Computed values

Within DFT-PBEsol, zinc blende gallium monoarsenide in F-43m, No. 216 is found to have an isotropic shear modulus μ (Hill approximation) of 42.96 GPa, an aggregate Young's modulus Y (VRH) of 107.0 GPa, a stiffness matrix element C11 of 109.8 GPa, a stiffness matrix element C12 of 49.96 GPa and a stiffness matrix element C44 of 54.74 GPa. In the lab, GaAs (F-43m) shows a shear modulus of 46.6 GPa, a Young's modulus of 116 GPa, a C11 of 118.8 GPa (single crystal, 293 K, ultrasonic), a C12 of 53.8 GPa (cubic, single crystal) and a C44 of 59 GPa (zincblende). Within DFT-PBEsol, 3R-silver indium oxide (under biaxial strain of -0.5% in the (0001) plane) is found to have an isotropic shear modulus μ (Hill approximation) of 31.54 GPa, an aggregate Young's modulus Y (VRH) of 87.45 GPa, a stiffness matrix element C11 of 176.9 GPa, a stiffness matrix element C12 of 76.94 GPa and a stiffness matrix element C13 of 92.28 GPa. Within PET-OMAD-S (machine-learned potential), matlockite-type BaClF is found to have an isotropic shear modulus μ (Hill approximation) of 19.00 GPa, an aggregate Young's modulus Y (VRH) of 49.92 GPa, a stiffness matrix element C11 of 71.53 GPa, a stiffness matrix element C12 of 26.44 GPa, a stiffness matrix element C13 of 35.70 GPa and a stiffness matrix element C33 of 63.06 GPa. Experiment gives it a C11 of 71.9 GPa (sound velocities), a C12 of 28.2 GPa (sound velocities), a C13 of 31.9 GPa (sound velocities) and a C33 of 65.6 GPa (sound velocities). Within DFT-PBEsol, half-Heusler NbRuSb is found to have an isotropic shear modulus μ (Hill approximation) of 71.32 GPa, an aggregate Young's modulus Y (VRH) of 189.8 GPa, a stiffness matrix element C11 of 283.2 GPa, a stiffness matrix element C12 of 137.9 GPa, a stiffness matrix element C44 of 70.43 GPa and a highest phonon frequency at q = 0 for the cell used in the calculation of 253.4 cm^-1. Within DFT-PBEsol, delafossite CuInO2 is found to have an isotropic shear modulus μ (Hill approximation) of 36.84 GPa, an aggregate Young's modulus Y (VRH) of 101.3 GPa, a stiffness matrix element C11 of 177.7 GPa, a stiffness matrix element C12 of 77.60 GPa, a stiffness matrix element C13 of 108.8 GPa and a stiffness matrix element C33 of 336.9 GPa. geikielite (MgTiO3) in R-3 (at 5 GPa) was studied in DFT-PBEsol, where its isotropic shear modulus μ (Hill approximation) equals 94.50 GPa, its aggregate Young's modulus Y (VRH) equals 244.3 GPa, its stiffness matrix element C11 equals 357.7 GPa, its stiffness matrix element C12 equals 166.0 GPa and its stiffness matrix element C13 equals 113.2 GPa. Within DFT-PBEsol, D019 trititanium aluminide (P = 3 GPa) is found to have an isotropic shear modulus μ (Hill approximation) of 63.63 GPa, an aggregate Young's modulus Y (VRH) of 164.6 GPa, a stiffness matrix element C11 of 212.2 GPa, a stiffness matrix element C12 of 102.2 GPa, a stiffness matrix element C13 of 76.53 GPa and a stiffness matrix element C33 of 263.1 GPa. When Ti3Al (P63/mmc) at ambient pressure is measured, the shear modulus is 59 GPa, the C11 is 183.2 GPa (single crystal, rectangular parallelepiped resonance), the C12 is 89 GPa (single crystal, rectangular parallelepiped resonance), the C13 is 62.6 GPa (single crystal, rectangular parallelepiped resonance) and the C33 is 225.1 GPa (single crystal, rectangular parallelepiped resonance). When Ti3Al (α2, P63/mmc) at ambient pressure is measured, the Young's modulus is 145 GPa. Within CHGNet 0.3.0 (machine-learned potential), elpasolite F6K2NaSc in Fm-3m, No. 225 is found to have an isotropic shear modulus μ (Hill approximation) of 16.26 GPa, an aggregate Young's modulus Y (VRH) of 42.53 GPa, a stiffness matrix element C11 of 65.24 GPa, a stiffness matrix element C12 of 22.71 GPa, a stiffness matrix element C44 of 13.57 GPa and a VRH Poisson's ratio of 0.308. Within DFT (LDA), rock-salt LiCl in Fm-3m is found to have an isotropic shear modulus μ (Hill approximation) of 27.36 GPa, an aggregate Young's modulus Y (VRH) of 67.15 GPa, a stiffness matrix element C11 of 76.90 GPa, a stiffness matrix element C12 of 23.09 GPa and a stiffness matrix element C44 of 27.67 GPa. In experiments on it, the shear modulus is 19.3 GPa, the Young's modulus is 47.97 GPa (NaCl structure, polycrystal, 298 K, Voigt-Reuss-Hill average of single-crystal constants, from single-crystal elastic constants), the C11 is 49.3 GPa (at room temperature, on a single crystal), the C12 is 22.8 GPa (single crystal, 300 K) and the C44 is 24.95 GPa (single crystal, 300 K). RuCuAl in F-43m was studied in DFT-PBEsol, where its isotropic shear modulus μ (Hill approximation) equals 14.76 GPa, its aggregate Young's modulus Y (VRH) equals 42.97 GPa, its stiffness matrix element C11 equals 177.1 GPa, its stiffness matrix element C12 equals 151.6 GPa, its stiffness matrix element C44 equals 16.32 GPa and its VRH Poisson's ratio equals 0.455. delafossite ScCuO2 in R-3m was studied in PET-OMAD-S (machine-learned potential), where its isotropic shear modulus μ (Hill approximation) equals 31.96 GPa, its aggregate Young's modulus Y (VRH) equals 89.24 GPa, its stiffness matrix element C11 equals 202.5 GPa, its stiffness matrix element C12 equals 77.65 GPa, its stiffness matrix element C13 equals 102.8 GPa and its stiffness matrix element C33 equals 378.9 GPa. Within DFT-PBEsol, rhombohedral C2GeSi in R3m, No. 160 (under biaxial strain of -2.4% in the (11-20) plane) is found to have an isotropic shear modulus μ (Hill approximation) of 155.4 GPa, an aggregate Young's modulus Y (VRH) of 376.0 GPa, a strain energy per atom of 20.89 meV/atom, a mean in-plane stress σ∥ (positive = tensile) of -12.36 GPa, a VRH Poisson's ratio of 0.210 and a polycrystalline longitudinal elastic wave velocity vl of 9.519 km s⁻¹.